When TiAg2Cs2S4 in C222 is calculated with rSCAN, the calculated E_g is 1.8 eV. In experiments on TiAg2Cs2S4 (P42/mcm), the band gap is 2.44 eV (optical absorption).